r2SCAN gives C54 TiGe₂ (131) (Fddd) an adsorption energy of F by r2SCAN of -1.99 eV.
HSE06 predicts that zinc-blende BP (F-43m) has a formation energy of -0.49 eV per atom. Experiment gives it a formation enthalpy of -29 kcal/mol (cubic, 295 K, from violet phosphorus).
r2SCAN gives Zn₂Hf₄N₃ (P-3m1) a density of 11.87 g/cm³, an energy above competing phases of 106 meV/atom, a cohesive energy of 6.02 eV/atom and a states at Fermi level of 0.33 per eV per atom.
r2SCAN gives ordered AlAs₀.₅P₀.₅ (P-4m2) a bulk modulus of 83 GPa.
r2SCAN gives LuBiSc2(BO3)4 (P1) a magnetic moment of 0.00 μB per atom.
TASK predicts that La₄Be₂Al₂O₁₁ (C2) has a calculated excess of the least direct gap over the band gap in TASK of 0.07 eV.
HSE06 predicts that Ba₂CuTeO₆ (I4/mmm) has a volume of 13.6 Å³ per atom. In the lab, Ba2CuTeO6 (I4/m) shows a volume of 13.50 Å³/atom (diffraction).
HSE06 predicts that MgZn3O4 (Pm-3m) has a calculated least direct gap of 4.26 eV, a density of 6.12 g/cm³ and an energy above competing phases of 96 meV/atom. Experimentally, MgZn3O4 (alloy, P63mc) has a band gap of 3.83 eV (film, optical absorption).
r2SCAN gives Zr₂CO (10-14) (R-3m) a surface energy of 1.69 J/m².
r2SCAN predicts that Pr3Cu4Sn4 (Immm) (remark: 4f levels left out) has a calculated band gap of 0.00 eV.
r2SCAN+D4 gives Fr2Li11Bi3Te2 (R3m) a calculated band gap of 0.00 eV.
r2SCAN gives Hf₉C₄N₆ (P-1) an energy above competing phases of 27 meV/atom and a cohesive energy of 7.70 eV/atom.
r2SCAN gives BaIr2Al9 (P6/mmm) a volume of 19.4 Å³ per atom.
the study of adsorption in HSE06 (starting from r2SCAN's structures) predicts that Ni₅Ta₄O₁₅ (0001) (P-3) (slab: large) has an adsorption energy of OH by HSE06 of 1.33 eV.
r2SCAN gives the (0001) surface of V13WS26 (P-3) (remark: on the W side of (0001), next to W) a barrier to splitting gaseous CH4 in r2SCAN of 0.24 eV, a barrier to splitting adsorbed CH4 in r2SCAN of 0.63 eV, a transition-state energy for splitting CH4 in r2SCAN of 0.24 eV and an energy of CH4's fragments side by side in r2SCAN of -0.64 eV.
HSE06 gives PdThS₃ (Pnma) a calculated least direct gap of 1.67 eV.
r2SCAN+rVV10 gives Th₃Sc₃Zr₄Pt₇Au₃Pb₇Sn₃ (P3m1) a density of 12.19 g/cm³, an energy above competing phases of 174 meV/atom, a cohesive energy of 5.49 eV/atom and a states at Fermi level of 0.19 per eV per atom.
r2SCAN gives ordered Mg₀.₂Zn₀.₈O (120) (Pna2₁) a surface energy of 1.23 J/m².
r2SCAN+rVV10 gives Cu₂HgSiTe₃S (Cm) a bulk modulus of 60 GPa.
r2SCAN gives thortveitite-type Mg2As2O7 (C2/m) a volume of 11.8 Å³ per atom. When it is measured, the volume is 11.77 Å³/atom (diffraction).
r2SCAN gives Fe₃Rh₂Ga (P-3m1) a bulk modulus of 198 GPa.
r2SCAN+rVV10 gives Hg₂Ta₂O₇ pyrochlore a shear modulus of 83 GPa and a Young's modulus of 217 GPa.
r2SCANh predicts that Sr₅Bi₂Te₂ (R3) has a calculated band gap of 2.11 eV.
r2SCAN+rVV10 predicts that Sc31As10S30 (P-1) has a shear modulus of 35 GPa and a Young's modulus of 87 GPa.
r2SCAN predicts that PtCuZn₂ (I4/mmm) has a shear modulus of 56 GPa and a Young's modulus of 151 GPa.
r2SCAN gives Zr₃Co₄Si₄ (Immm) a calculated band gap of 0.00 eV.
TDDFT on the F centre (PBE0, in an embedded cluster) predicts that Rb₂MgBr₄ (I4/mmm) has a mean energy of the F centre's absorption band by TDDFT of 2.42 eV, a photon energy of the lowest part of the F centre's band by TDDFT of 2.06 eV and a splitting of the F centre's band by TDDFT of 0.53 eV.
r2SCAN predicts that CsTa₂WSi₆N₁₂ (P-62m) has a formation energy of -1.19 eV per atom.
r2SCAN gives Cu2SnS3 (Cc) a bulk modulus of 75 GPa.
r2SCANh predicts that Zn₁₆ReP₇N₂₄ (Pm) has a density of 5.81 g/cm³.
r2SCAN predicts that Gd4NiSi3O13 (P63) has a formation energy of -3.25 eV per atom.
HSE06 gives bixbyite-type Zr₂ON₂ (Ibca) a formation energy of -2.27 eV per atom.